First-principles data

Ta3SbSe10 [Pm] was studied in PBE, where its calculated electronic band gap equals 0.00 eV.
MoSeTe [#187] was studied in PBE, where its hole conductivity effective mass (directional harmonic mean) equals 0.776 m_0.
Within PBEsol, LiCdF3 [Pm-3m] is found to have an isotropic Poisson ratio (VRH) of 0.381.
Within HSE06, Tl3AsS3 [#160] is found to have a calculated electronic band gap of 1.23 eV.
SnRuSr2O6 [#12] (+2% isotropic strain within the (100) plane) was studied in PBE, where its magnetic moment equals 0.20 μ_B/atom.
Lu2S3 [#167] (uniaxially strained by +2% along [11-20]) was studied in SevenNet-0 (machine-learned potential), where its volume equals 24.0 A^3/atom.
Within PBEsol, ordered Sn0.1Si0.9 [#119] (uniaxially strained by -1% along [001]) (remark: doubtful: the gap is so narrow that the bands may be crossed or inverted) is found to have a calculated E_g^dir of 0.110 eV.
YScTa2O8 [P2] (+0.5% biaxial strain in the (001) plane) was studied in PBEsol, where its distance from Sc to its farthest first-shell neighbor equals 2.201 Å and its ε_⊥ (normal to the (001) plane) equals -0.363 %.
Within PET-OMat-S (machine-learned potential), Zr5C2N3 [#166] is found to have a K_0 of 229 GPa.
ScKO2 [#166] (uniaxially strained by +1.5% along [1-100]) was studied in PBEsol, where its volume equals 13.6 A^3/atom.
Within PET-OMAD-S (machine-learned potential), MoAlN2 [#166] is found to have a polycrystalline shear modulus in the Voigt-Reuss-Hill approximation of 226.7 GPa, a Young's modulus (Voigt–Reuss–Hill average) of 546.9 GPa, an elastic tensor component C11 of 578.0 GPa, an elastic tensor component C12 of 173.9 GPa, an elastic tensor component C13 of 155.3 GPa and an elastic tensor component C33 of 667.8 GPa.
Li4HfCO6 [C2] was studied in MACE-MPA-0 (machine-learned potential), where its lowest zone-centre optic mode frequency (negative when imaginary) equals -74.72 cm^-1.
Within PBE, ZnTe [F-43m] is found to have a mass per unit volume of 5.436 g/cm³, an average nearest-neighbor distance of 2.675 Å, a lattice parameter a of 6.178 Å and a ⟨d_NN⟩ (Zn site, 4-fold coordination) of 2.675 Å. Measurements on it find a density of 5.72 g/cm³ (zincblende, 300 K) and a = 6.1 Å (cubic).
Within PBEsol, GeSc2SeTe3 [#44] is found to have a volume of 26.6 A^3/atom.
AuCsSe [#63] (+1.5% isotropic strain within the (001) plane) was studied in PBEsol, where its hole conductivity effective mass (directional harmonic mean) equals 0.782 m_0, its strain-induced change in total energy equals 1.157 meV atom⁻¹ and its avg. in-plane stress (+ = tension) equals 0.355 GPa.
Ga2Sc2YN5 [#160] (lattice parameters set to YSc2In2N5 values) was studied in PBEsol, where its calculated electronic band gap equals 0.94 eV.
Cs2NaPb3I9 [P-3m1] was studied in PET-OMAD-S (machine-learned potential), where its lowest zone-centre optic mode frequency (negative when imaginary) equals -70.61 cm^-1.
Within PBEsol, Pd3GdB [#221] is found to have an E_form of -0.61 eV/atom.
ordered BaZr0.5Ti0.5O3 [#123] (uniaxially strained by +1.6% along [110], zero transverse strain) was studied in rigid-ion Morse (force field), where its strain-induced change in total energy equals 3.211 meV atom⁻¹ and its σ_uniaxial (tensile > 0) equals 4.561 GPa.
BPO4 [P3121] (at 15 GPa) was studied in PBE, where its volume equals 8.7 A^3/atom. In experiments on BPO4 (P3121) at ambient pressure, the volume is 9.48 Å³/atom (diffraction).
Within PBE, Ni2PI [#8] ((001) plane strained biaxially by +3.6%, remaining dimensions unchanged) is found to have a density of states within about 0.2 eV of the Fermi energy of 0.732 states/eV per atom, a strain-induced change in total energy of 29.34 meV atom⁻¹ and an avg. in-plane stress (+ = tension) of 6.650 GPa.
Within PBEsol, GaB3As3Sb [Pmm2] is found to have a lowest zone-centre optic mode frequency (negative when imaginary) of 81.98 cm^-1.
MgHfOs2C4 [P4mm] was studied in PET-OMat-S (machine-learned potential), where its E_form equals 0.34 eV/atom.
ScV2N2Br [P-6m2] (+3% uniaxial strain along [1-100]) was studied in PBEsol, where its density of states within about 0.2 eV of the Fermi energy equals 0.727 states/eV per atom, its strain-induced change in total energy equals 8.736 meV atom⁻¹ and its σ_uniaxial (tensile > 0) equals 7.207 GPa.
Ta2HfV2C5 [#71] (-1.6% isotropic strain within the (010) plane) was studied in r2SCAN (remark: doubtful: the k-mesh, or the interpolation on it, may be too coarse), where its density of states within about 0.2 eV of the Fermi energy equals 0.357 states/eV per atom.
AlGaO3 [#8] ((100) plane strained biaxially by +3%, remaining dimensions unchanged) was studied in PBEsol, where its hole conductivity effective mass (directional harmonic mean) equals 3.903 m_0, its strain-induced change in total energy equals 21.79 meV atom⁻¹ and its avg. in-plane stress (+ = tension) equals 11.32 GPa.
Within PBE, wurtzite ZnSe (-2% isotropic strain within the (0001) plane) (remark: without LO-TO splitting) is found to have a maximum zone-center phonon frequency (no LO-TO splitting) of 209 cm^-1. In experiments on unstrained ZnSe (zincblende, F-43m), the highest zone-centre phonon is 207 cm⁻¹ (Raman scattering).
Co2Ni2SiGe3 [Pm] (+0.8% biaxial strain in the (001) plane) was studied in LDA, where its volume equals 12.3 A^3/atom.
Within PBEsol, zinc-blende MnN [F-43m] is found to have a volume of 9.3 A^3/atom.
Cd2Sn3MgO6 [#99] (at 1.5 GPa) was studied in PBE+D3(BJ), where its lattice parameter a equals 3.977 Å, its cell parameter along the c axis equals 11.83 Å, its mass per unit volume equals 6.223 g/cm³, its average nearest-neighbor distance equals 2.176 Å, its shortest bond length from Sn to its first coordination sphere equals 2.249 Å and its distance from Sn to its farthest first-shell neighbor equals 2.283 Å.
ordered In1.5Ga0.5O3 [#146] (uniaxially strained by -1.2% along [0001]) was studied in PBE, where its strain-induced change in total energy equals 1.110 meV atom⁻¹ and its σ_uniaxial (tensile > 0) equals -2.033 GPa.
Within AM05, ordered Ta2.5Nb2.5Si3 [#82] (+1.6% isotropic strain within the (001) plane) is found to have a density of states within about 0.4 eV of the Fermi energy of 0.410 states/eV per atom.